SG4 run on beta-tellurium trioxide finished: volume = 11.7 Å³ per atom [expt.: volume = 11.27 Å³/atom (diffraction)]
GGA-PBEsol run on CuAlSe2 [P42/m] finished: volume = 24.8 Å³ per atom [expt.: CuAlSe2 (I-42d): volume = 21.54 Å³/atom (diffraction)]
r2SCAN+rVV10 run on Pb3Zn2Se5 [R3m] finished: volume = 27.1 Å³ per atom
GGA-PBEsol run on Co4FeMn [#191], +2.4% uniaxial strain along [0001] (remark: doubtful) finished: volume = 10.8 Å³ per atom
TM run on FeMnP2Zr [#22] finished: volume = 12.7 Å³ per atom
DFT-LDA run on AlGa2InSb4 [#38] finished: volume = 29.4 Å³ per atom
DFT-LDA run on TiSe2 (titanium diselenide) [#186], -1.6% biaxial strain in the (0001) plane finished: volume = 19.8 Å³ per atom [expt.: unstrained TiSe2 (P-3m1): volume = 21.60 Å³/atom (diffraction)]
r²SCAN run on Au2CrPd [#123] finished: volume = 16.2 Å³ per atom